compound	space group	system	theory	calculated band gap [eV]	experimental value
Al7PAs4Sb2	R3m, no. 160	-	HSE06	0.99	-
CuAgGaBO4	I-4, no. 82	at the lattice parameters of NaAgGaBO4	r²SCAN	0.00	-
Hf2VPt	P4/mmm	-	PBEsol	0.00	-
COTe	R3m, no. 160	-	HLE17	3.33	-
Bi2Ge2O7	Fd-3m, no. 227	-	r2SCAN+D3(BJ)	2.79	-
TaCo7	Fm-3m, no. 225	-	PBEsol+DMFT	0.00	-
Mn3AuN	P-4m2, no. 115	-	OFR2	0.00	-
Ni3S2	Cmcm, no. 63	-	AM05	0.00	Ni3S2 (R32): band gap 0 eV (a metal, no gap)